DFT results

Experiment gives TiO2 (I41/amd) a band gap of 3.2 eV (anatase). Calculations on anatase (TiO2) with WC yield a calculated electronic band gap of 2.09 eV. With DFT-PBEsol, we obtain for LiAgCrO4 (space group I-4, No. 82) (+3.6% uniaxial strain parallel to [001]) a calculated electronic band gap of 1.56 eV. With DFT-PBEsol, we obtain for Ga4N2PSb (space group Amm2, No. 38) a calculated electronic band gap of 0.00 eV. Calculations on Cd7BeS7Se (space group R3m, No. 160) with DFT-HSE06 yield a calculated electronic band gap of 2.18 eV. Calculations on Mg3Sc2O6 (space group R3m) (on the lattice of Mg3Ga2O6) with optPBE-vdW yield a calculated electronic band gap of 2.66 eV. With r2SCAN+D3(BJ)-ATM, we obtain for NaH6PO6 (space group P212121, No. 19) a calculated electronic band gap of 6.02 eV. With DFT-HSE06, we obtain for Ce2ZrO6 (space group P-3m1) a calculated electronic band gap of 3.47 eV. With HSEsol, we obtain for Ca2Ir4InGe3 (space group P-4m2, No. 115) a calculated electronic band gap of 0.00 eV. With HSE03, we obtain for Sc2W2BC2 (space group P1, No. 1) ((001) in-plane biaxial strain of -1.6%) a calculated electronic band gap of 0.00 eV. Measurements on unstrained Tb2O3 (Ia-3) find a band gap of 3.7 eV. With DFT-PBEsol, we obtain for Tb2O3 (space group P-3m1) (-1% biaxial strain in the (0001) plane) a calculated electronic band gap of 0.00 eV. Calculations on In4Al3As4P3 (space group R3m, No. 160) with DFT-HSE06 yield a calculated electronic band gap of 1.25 eV. With DFT (LDA), we obtain for TiPd2CoSi4 (space group Pm) a calculated electronic band gap of 0.00 eV. With DFT-r2SCAN, we obtain for AuSi4As2 (space group C2/m, No. 12) a calculated electronic band gap of 0.00 eV. Calculations on Cd2HfTiO6 (space group R3, No. 146) (-3% uniaxial strain parallel to [0001]) with DSH yield a calculated electronic band gap of 5.51 eV. Calculations on TaV2Nb2Si10 (space group I4/mmm, No. 139) with DFT-r2SCAN yield a calculated electronic band gap of 0.00 eV. Calculations on HfSiC2 (space group R3m, No. 160) (+2.25% uniaxial strain parallel to [0001]) with DFT-HSE06 yield a calculated electronic band gap of 1.25 eV.